MoWS₆ in Amm2, under biaxial strain of +1.5% in the (001) plane by GFN1-xTB (tight binding) (remark: doubtful: it relaxed to a cell whose proportions differ from the given one's by over 8%) → mean atomic volume 21.9 A^3/atom
Ga₂Al₂PAs₃ in R3m by DFT-PBE → mean atomic volume 23.4 A^3/atom
platinum silicide in P2₁3 by PET-OMat-S (machine-learned potential) → mean atomic volume 15.4 A^3/atom [lab value: PtSi (Pnma): volume 14.79 Å³/atom (diffraction)]
Sn₃Ag₂Au in Fmm2 by PBE+D3(BJ) → mean atomic volume 21.7 A^3/atom
CdSnO3 in C2/m by DFT-PBEsol → mean atomic volume 13.6 A^3/atom
Rb₅Cl₄I in P4/mmm by DFT-PBE → mean atomic volume 39.7 A^3/atom
MgCd4O5 in I-4 by DFT-PBEsol → mean atomic volume 15.3 A^3/atom
HfZrTi2Nb2N6 in P3m1, -1.2% biaxial strain in the (0001) plane by MACE-MPA-0 (machine-learned potential) → mean atomic volume 10.7 A^3/atom
MoVC₂ in P4/mmm by DFT-PBEsol → mean atomic volume 9.6 A^3/atom
rock salt scandium antimonide in Fm3̄m by DFT-PBEsol → mean atomic volume 24.4 A^3/atom [lab value: volume 25.05 Å³/atom (diffraction)]
Ru3Ir2Co in C2/m, +1% biaxial strain in the (100) plane by DFT-PBEsol → mean atomic volume 13.3 A^3/atom
BST50 in Pm by MACE-MPA-0 (machine-learned potential) → mean atomic volume 12.9 A^3/atom